Calculated properties

HSE06 hybrid DFT gives a-HfO₂/a-InGa₃Zn₂O₈ interface with a nearby oxygen vacancy (0.9 Å into the amorphous HfO2 from interface 2, at a site bonded to 2 Hf + 1 Zn) (remark: one site in one model; one charge is only metastable; not converged with the cell's size; a lower structure may be missing; this method missed its lab check) a defect level (+2/+1) above EV of a-InGa₃Zn₂O₈ of 3.74 eV, an Ec − E(+2/+1), amorphous InGa₃Zn₂O₈ of -0.88 eV, a defect level (+2/+1) above EV of a-HfO₂ of 3.67 eV, an Ec − E(+2/+1), amorphous HfO₂ of 1.89 eV, a defect level (+2/0) above EV of a-InGa₃Zn₂O₈ of 3.32 eV and an Ec − E(+2/0), amorphous InGa₃Zn₂O₈ of -0.46 eV.
detailed balance with unit sticking on rev-vdW-DF2 predicts that MoO₂ on the (110) surface of molybdenum (remark: this method missed its lab check on binding energies; some starts fell apart, so it may be short-lived) has a log10 of the rate constant for desorption in s⁻¹ at 200 °C of -48.4, a log10 of the rate constant for desorption in s⁻¹ at 300 °C of -36.7 and a log10 of the rate constant for desorption in s⁻¹ at 400 °C of -28.6.
r²SCAN ΔSCF on r²SCAN+rVV10 geometries gives a C atom (bonded to H and 2 C; one of 3 alike) of intact adsorbed pyridine on amorphous SiO₂ with 4.1 F atoms/nm² (coverage 0.69 per nm²) (remark: not checked against measurements; one small patch, and a learned potential made the glass; the surface is metastable, as it has a lower form) a core-level C 1s binding-energy shift (relative to C bonded to H and 2 C in gaseous pyridine, 1.39 and 1.39 Å from its heavy neighbours) of 0.93 eV, an initial-state part of the C 1s shift (relative to C bonded to H and 2 C in gaseous pyridine, 1.39 and 1.39 Å from its heavy neighbours) of 1.61 eV and a final-state (screening) part of the C 1s shift (relative to C bonded to H and 2 C in gaseous pyridine, 1.39 and 1.39 Å from its heavy neighbours) of -0.68 eV.
a collision-limit estimate on CCSD(T)//PBE0-D3(BJ) predicts that the gas-phase reaction In(iBu)Cl2 → InCl2 + iBu (remark: not checked against measurements) has a log10 of the upper limit to the high-pressure-limit rate constant (s⁻¹) at 200 °C of -8.8, a log10 of the upper limit to the high-pressure-limit rate constant (s⁻¹) at 300 °C of -3.7 and a log10 of the upper limit to the high-pressure-limit rate constant (s⁻¹) at 400 °C of -0.2.
HISS predicts that a •Si≡SiO2 dangling-bond center close to the interface between SiO₂ and (110)-oriented Si₀.₇₅Ge₀.₂₅ biaxially strained to Si (1.4 Å into the amorphous SiO2 from interface 1, total charge 0, reaction: Si• + NH3 → Si-NH2 + H) (remark: one path at one site in one model; the released atom ends up bonded, not free; an end point may not be fully relaxed; more than one step, with one saddle converged; not checked against measurements) has a forward reaction barrier of 0.19 eV.
PBEsol ΔSCF on r²SCAN+rVV10 geometries predicts that a surface Ti atom (bonded to H and 7 Si, and to Si of the adsorbate; 0.1 Å above the adsorbate-free surface's top heavy atom) beside intact adsorbed SiH4 on clean C54-TiSi₂(001) slab (coverage 0.64 per nm²) (remark: its lab check passed, but had no case like this; the thin slab distorts; the surface is metastable, as it has a lower form; its calibration, in a metal, may not carry over) has an EB(Ti 2p3/2) (EF = 0, calibrated to one experimental line) of 453.83 eV.
harmonic transition-state theory on optB88-vdW//rev-vdW-DF2 gives the surface reaction Al(C₂H₅)F_ads → Al(C₂H₅)_ads + F_ads on CoAl(110), Al/Co termination (remark: the same calculation in rev-vdW-DF2 missed its lab check on barriers) a log10(kf/s⁻¹) at 200 °C of 6.2, a log10(kf/s⁻¹) at 300 °C of 7.4, a log10(kf/s⁻¹) at 400 °C of 8.2 and a log10 of the reverse rate coefficient in s⁻¹ per surface site at 300 °C, for unit coverages of the reacting species of 12.2.
r²SCAN+rVV10//rev-vdW-DF2 predicts that the surface reaction HCOOH(ads) → COOH(ads) + H(ads) on Ru(0001) precovered with 1.3 ethylcyclopentadienyl groups per nm² (1.59 nm² cell) (remark: the same calculation in rev-vdW-DF2 missed its lab check on clean surfaces' barriers; the top lies below the separated reactants or products) has a reaction barrier measured from the adsorbed reactant of -0.02 eV and a reverse barrier height, Eb,rev, from products at infinite separation on the surface of 1.08 eV.
transition-state theory on rev-vdW-DF2//r²SCAN+rVV10 predicts that methoxo(methyl)bis(methylcyclopentadienyl)hafnium adsorbed on a full inhibitor layer of butanethiol (bound by BuSH + OH* → C4H9S* + H2O; 3.3 per nm²) on non-crystalline HfO₂ with 6.7 surface OH groups per square nanometer (1.19 nm² cell) (remark: not checked against measurements; one patch of a glass that a learned potential made; with estimated vibrations) has an Arrhenius Ea for molecular desorption at 250 °C of 0.81 eV, a log10 of the molecular desorption rate constant in s⁻¹ at 150 °C of 9.1, a log10 of the molecular desorption rate constant in s⁻¹ at 250 °C of 11.0 and a log10 of the molecular desorption rate constant in s⁻¹ at 350 °C of 12.2.
r²SCAN with semicore states predicts that a Ga atom (bonded to 4 O at 1.83 to 1.88 Å) in amorphous InGaZnO_x (In/Ga/Zn molar ratio 1/3/6) (defect-free, quenched sample 1) (remark: such values missed their lab check; a learned potential made the glass) has a C_Q (e²qQ/h) of ⁷¹Ga of 20.7 MHz.
r2SCAN meta-GGA predicts that CaCoSi [P4/nmm] (remark: without dispersion, so weakly bound layers or chains may lie too far apart) has an a-axis lattice constant of 3.866 Å and a lattice parameter c of 7.670 Å. As measured, it has a = 3.977, c = 7.089 Å (X-ray diffraction).
PBEsol on rescaled r²SCAN geometries gives a free-standing 0.22 nm thick (111) film of Rh [Fm-3m] (1 atomic layer, 300 K, current along [10-1]) (remark: not checked against measurements) a Sharvin conductance per unit width with EF shifted by -0.2 eV of 9.61 G₀/nm, a Sharvin conductance per unit width with EF shifted by -0.1 eV of 9.56 G₀/nm, a Sharvin conductance per unit width with EF shifted by +0.1 eV of 9.63 G₀/nm and a Sharvin conductance per unit width with EF shifted by +0.2 eV of 8.97 G₀/nm.
r²SCAN+rVV10 gives the reaction BuCN → C5H8N* + H* (by C-H scission; BuCN = pentanenitrile) on bare W(110) (1.13 nm² cell) a Bader net atomic charge of the reacting W at the saddle point of 0.29 e, a Bader net atomic charge of the reacting C at the saddle point of -0.20 e and a Bader net atomic charge of the reacting H at the saddle point of -0.22 e.
DFT (PBEsol) gives a 4-atom Ti cluster on Al(111) (unreacted with the surface) (remark: the same calculation in r2SCAN+rVV10 missed its lab check) an energy of the heaped or upright form less the flat-lying form of 0.99 eV.
scalar-relativistic MP2 gives an isolated neutral H–Os atom pair (lowest electronic state found, relative to the separate atoms) (remark: not checked against measurements; lacks spin-orbit coupling, which matters here) an interaction energy at a separation of 1 Å of 5.905 eV, an interaction energy at a separation of 1.1 Å of 2.022 eV, an interaction energy at a separation of 1.2 Å of -0.306 eV and an interaction energy at a separation of 1.3 Å of -1.630 eV.
r²SCAN+rVV10 gives the reaction Si-CH3 + H2 → Si-H + CH4 of one molecule with one Si-CH3 bond in amorphous SiCN:H with a hydrogen content of 39 at.% (simulation cell Si₃₆N₂₂C₂₈H₅₄) (at one 1.87 Å bond picked as typical, with the attacked Si bonded to 2 N and 2 C, and the leaving C to 3 H and 1 Si at angles of 107°, 111° and 115° to the bond) (remark: the glass is a bond-switching model) a ZPE correction to the energy of the reactant complex (relative to the isolated molecule and pristine glass) of 0.07 eV and a zero-point energy correction to the energy of reaction (from the gas-phase molecule and the empty glass, with the by-product released as free gas) of 0.17 eV.
PBE0-D3(BJ) on r²SCAN+rVV10 geometries gives the reaction Si-O + H2O → Si-OH + H-O of one molecule with one Si-O bond in Hf₂Si₂O₅N₂ (amorphous) (at one 1.59 Å bond picked as typical, with the attacked Si bonded to 3 O and 1 N, and the leaving O to 2 Si at an angle of 171° to the bond) (remark: a learned potential made the glass) a calculated electronic gap of the cell at k = 0 before the gas molecule enters of 4.85 eV and a calculated HOMO–LUMO gap of the reactant-complex cell at Γ of 4.90 eV.
rev-vdW-DF2 gives the surface reaction CH₂CHCH(CH₂)O_ads → CH₂CHCHCH₂_ads + O_ads on single-crystal Ir(111) (remark: not checked against measurements) a ΔrE for separately adsorbed species of -0.40 eV.
detailed balance with unit sticking on optB88-vdW//rev-vdW-DF2 gives RuCl3 adsorbed on Al-terminated RuAl(100) (remark: the same calculation in rev-vdW-DF2 missed its lab check on binding energies; a bond is so stretched that an adsorbate may be little more than its pieces; some starts fell apart, so it may be short-lived) a log10 of the rate constant for desorption in s⁻¹ at 200 °C of -44.8, a log10 of the rate constant for desorption in s⁻¹ at 300 °C of -33.8 and a log10 of the rate constant for desorption in s⁻¹ at 400 °C of -26.2.
detailed balance with unit sticking on optB88-vdW//rev-vdW-DF2 gives AlH₃ adsorbed on RhAl(110) exposing both Al and Rh atoms (remark: the same calculation in rev-vdW-DF2 missed its lab check on binding energies) a log10 of the rate constant for desorption in s⁻¹ at 200 °C of -16.0, a log10 of the rate constant for desorption in s⁻¹ at 300 °C of -10.5 and a log10 of the rate constant for desorption in s⁻¹ at 400 °C of -6.7.
B2GP-PLYP-D3(BJ)//ωB97X-D3(BJ) predicts that the gas-phase dissociative electron attachment e⁻ + SbH2(iPr) → SbH(iPr) + H⁻ (remark: not checked against measurements) has a thermochemical threshold at 0 K of 2.20 eV.
LAK + Boltzmann transport with a constant mean free path gives C11b Hf₂Cu (r2SCAN structure) (remark: the same calculation in r2SCAN missed its lab check; a component's sign depends on the scattering that is assumed) an ordinary low-field Hall coefficient RH for B ∥ a at 295 K (negative for electrons) of 5.37 ×10⁻¹⁰ m³/C, a low-field ordinary Hall coefficient RH at 295 K for B ∥ c of 2.30 ×10⁻¹⁰ m³/C and a direction-averaged ordinary low-field Hall coefficient RH at 295 K (negative for electrons) of 4.34 ×10⁻¹⁰ m³/C.
rev-vdW-DF2 on r²SCAN+rVV10 geometries predicts that one Fe atom on free-standing monolayer 1H-MoS2 with a 21.8° tilt boundary of pentagons and heptagons, with Mo-Mo bonds (remark: the same calculation in r2SCAN+rVV10 missed its lab check) has a binding energy at the most stable site, relative to the free atom (positive = bound) of 4.52 eV, a transition-state energy relative to the isolated atom, for passage through the sheet of -3.74 eV, an energy at the most stable site relative to an adatom on the pristine sheet of -2.23 eV and an energy difference between the penetration transition state and an adatom on the pristine sheet, positive if the transition state is higher of -1.45 eV.
DD-r²SCAN gives Ni_Ge in germanium (Ge) (net spin 1 μB at charge -1 and 2 μB at charge -2) (remark: the spin is unsure; from an extrapolated curve; such barriers missed their lab check, and real ones can be far lower) a classical hole capture barrier at charge -2 from the configuration coordinate diagram of 0.61 eV.
harmonic transition-state theory on RPBE//rev-vdW-DF2 gives the reaction Sc(CH3NC(CH3)NCH2)* → Sc* + CH3NC(CH3)NCH2* on Sc/Si-terminated ScSi(010) (axes c < a < b) (remark: the program warned about an electronic state) a log10(kf/s⁻¹) at 200 °C of -4.0, a log10(kf/s⁻¹) at 300 °C of -1.1, a log10(kf/s⁻¹) at 400 °C of 0.9 and a log10 of the reverse rate coefficient in s⁻¹ per surface site at 300 °C, for unit coverages of the reacting species of 8.5.
HISS gives a-ZrO₂/a-Al₂O₃ interface with a nearby oxygen vacancy (0.1 Å into the amorphous Al2O3 from interface 1, at a site bonded to 1 Al + 2 Zr) (remark: one site in one model; a nearby site is lower; a lower state of another sort isn't counted; the same calculation in HSE06 missed its lab check) a defect effective U parameter centered on charge state -1 of 0.83 eV.
ωB97M-V//r²SCAN+rVV10 predicts that the reaction SnCl4(g) + H* → SnCl3* + HCl(g) (exchange with a surface group; the two bonds swap partners) at a surface Si atom on H-covered Si(001)-2×1 (2.36 nm² cell) (remark: not checked against measurements; other bonds change too) has an E_rxn (separated products vs. separated reactants) of -0.39 eV, an energy change from separated reactants to products still adsorbed on the surface of -0.66 eV and a desorption energy of the volatile product of 0.26 eV.
r2SCAN meta-GGA gives an O atom (bonded to 3 In; to 2 In and 1 Zn without the defect; 2.65 Å from the defect) at interstitial H (charge -1; as H on metal; nearest metals Zn at 1.6 Å, Zn at 1.7 Å, In at 2.6 Å, In at 2.7 Å and In at 3.5 Å) in amorphous In-Ga-Zn oxide (In:Ga:Zn = 3:1:1) (remark: not checked against measurements; a learned potential made the glass; usually not the lowest form at this charge; includes a lasting rearrangement of the glass; without the cell's charged background, about 0.2 eV higher per unit of positive charge; with the core hole its sign may differ) an O 1s binding energy shift in the initial-state approximation, relative to the O mean in the pristine film of -0.66 eV and an O 1s binding energy shift in the initial-state approximation, relative to the same atom without the defect of -0.12 eV.
ωB97X-D3(BJ) gives gaseous W(OSiH3)F5 a μ_tot of 4.05 D.
RPBE ΔSCF on r²SCAN+rVV10 geometries predicts that a C atom (in C8H21N2Si; bonded to 3 C and N; C-C 1.52 to 1.53 Å, C-N 1.52 Å) of reacted SiH2(NHtBu)2 (split into C8H21N2Si (on Co and Si) and H (on Co and Si)) on clean CoSi₂(111) surface with Si–Co–Si trilayer termination (coverage 0.91 per nm²) (remark: its lab check passed, but had no case like this; other products may be lower) has an EB(C 1s) (EF = 0, calibrated to one experimental line) of 286.14 eV.
rev-vdW-DF2 predicts that the reaction CH3CC* + O* → CH2CC* + OH* on Ni(111) (remark: not checked against measurements) has a ΔrE for separately adsorbed species of 0.41 eV.
optB88-vdW//r²SCAN+rVV10 predicts that the reaction Ru(dmbd)(CO)3 → Ru(dmbd)(CO)2* + CO* (Ru(dmbd)(CO)3 = tricarbonyl(2,3-dimethylbutadiene)ruthenium) at a full inhibitor layer of 3-hexyne (bound by hexyne → C6H9* + ½ H2; 2.7 per nm²) on clean Cu(111) surface (1.48 nm² cell) (remark: not checked against measurements) has a ΔETS (vs. separated reactants) of 0.99 eV, an Ea from the adsorbed state of 1.76 eV and an E(adsorbed products) − E(separated reactants) of 0.14 eV.